Benchmark for 6H-B Ba3NiSb2O9

Density
- calculated, r²SCAN+U: 6.81 g/cm³
- expt.: 6.64 g/cm³ (hexagonal elpasolite)

Lattice constant a
- calculated, r²SCAN+D4: 5.783 Å
- calculated, HSE06 hybrid DFT: 5.796 Å
- calculated, DFT-LDA: 5.71 Å
- calculated, BLYP: 5.948 Å
- calculated, PBE0: 5.794 Å
- calculated, PBE+U: 5.87 Å
- calculated, DFT (PBE): 5.863 Å
- calculated, r²SCAN+D3: 5.777 Å
- calculated, r²SCAN0: 5.766 Å
- calculated, r²SCAN+rVV10: 5.775 Å
- calculated, HSE06+D3: 5.736 Å
- calculated, r2SCAN meta-GGA: 5.799 Å
- calculated, revPBE+D3: 5.821 Å
- calculated, DFT (PBEsol): 5.772 Å
- expt.: 5.837 Å (hexagonal elpasolite, X-ray diffraction)

Lattice constant c
- calculated, r²SCAN+D4: 14.31 Å
- calculated, revPBE: 14.63 Å
- calculated, r2SCAN meta-GGA: 14.34 Å
- calculated, PBE+U: 14.53 Å
- calculated, DFT (PBE): 14.51 Å
- calculated, r²SCAN+U: 14.35 Å
- calculated, RPBE: 14.68 Å
- calculated, HSE06 hybrid DFT: 14.3 Å
- calculated, r²SCANh: 14.28 Å
- calculated, DFT (PBEsol): 14.31 Å
- calculated, PBE0: 14.3 Å
- calculated, DFT-LDA: 14.15 Å
- calculated, BLYP: 14.71 Å
- calculated, r²SCAN0: 14.23 Å
- expt.: 14.392 Å (diffraction)